- monoclinic Al7Ni (C2/m, monoclinic), -1.5% equibiaxial strain in (001): DFT-PBEsol average volume per atom 14.7 Å^3/atom
- orthorhombic Mo2WNbSe8 (Pmm2, orthorhombic), -1.5% equibiaxial strain in (010): rev-vdW-DF2 average volume per atom 20.9 Å^3/atom
- tetragonal Hg2ClI (I4mm, tetragonal), under uniaxial strain of +1% in the [110] direction: rev-vdW-DF2 average volume per atom 32.2 Å^3/atom
- monoclinic In6PAs4Sb (Pm, monoclinic): DFT-PBE average volume per atom 30.2 Å^3/atom
- rock-salt KCl (Fm-3m): DFT-PBE average volume per atom 32.4 Å^3/atom; vs measured: volume 30.94 Å³/atom (diffraction)
- TiNiSi (F-43m): DFT-PBE average volume per atom 14.4 Å^3/atom; vs measured: TiNiSi (Pnma): volume 13.19 Å³/atom (diffraction)
- trigonal CrVTaC (P-3m1, trigonal), at a pressure of 3 GPa: PET-OMat-S (machine-learned potential) average volume per atom 12.5 Å^3/atom
- WZ gallium arsenide, -2.4% equibiaxial strain in (0001): DFT-PBE average volume per atom 22.8 Å^3/atom; vs measured: unstrained GaAs (F-43m): volume 22.59 Å³/atom (diffraction)
- trigonal Si7C (P3m1, trigonal), under uniaxial strain of -1.6% in the [11-20] direction: DFT-PBE average volume per atom 17.7 Å^3/atom
- Pb3Se2Te (C2/m), C2/m order: DFT-r2SCAN average volume per atom 31.2 Å^3/atom
- wurtzite copper(I) bromide: r2SCAN+D3(BJ) average volume per atom 22.2 Å^3/atom; vs measured: volume 23.77 Å³/atom (diffraction)
- α-cesium lead iodide (Pm-3m, cubic): SCAN average volume per atom 50.5 Å^3/atom; vs measured: CsPbI3 (Pnma): volume 44.51 Å³/atom (295 K, diffraction)
- rhombohedral SnPdCuAg (R3m, rhombohedral), at a pressure of 9 GPa: DFT-PBEsol average volume per atom 15.0 Å^3/atom
- tetragonal ZrSc2SrO6 (I-42m, tetragonal): DFT-PBEsol average volume per atom 12.3 Å^3/atom
- trigonal AlInP2 (P3m1, trigonal): DFT-PBE average volume per atom 23.5 Å^3/atom
- mackinawite (iron(II) sulfide) (P4/nmm, tetragonal): DFT (LDA) average volume per atom 15.2 Å^3/atom; vs measured: volume 17.03 Å³/atom (298 K, diffraction)
- monoclinic Ge2SiN4 (P2_1/m, monoclinic), +0.75% equibiaxial strain in (001): DFT (LDA) average volume per atom 11.4 Å^3/atom
- orthorhombic Ru4Nb2TaTi (Amm2, orthorhombic): MACE-MPA-0 (machine-learned potential) average volume per atom 15.8 Å^3/atom
- orthorhombic TiMgGeO5 (Amm2, orthorhombic), +1.5% equibiaxial strain in (100): DFT-PBEsol average volume per atom 11.3 Å^3/atom
- trigonal Zn3Mg3S5Se (P3m1, trigonal): DFT-r2SCAN average volume per atom 21.6 Å^3/atom
- cubic OsMg2H6 (Fm-3m, cubic), -1% equibiaxial strain in (111): DFT-PBEsol average volume per atom 7.9 Å^3/atom
- cubic ScRuLa2O6 (Fm-3m, cubic): DFT (LDA) average volume per atom 12.2 Å^3/atom
- trigonal Sn3C2Ge (P3m1, trigonal): rev-vdW-DF2 average volume per atom 20.1 Å^3/atom
- rhombohedral SnGe3Si12 (R3m, rhombohedral), -0.75% equibiaxial strain in (0001): DFT-PBEsol average volume per atom 21.0 Å^3/atom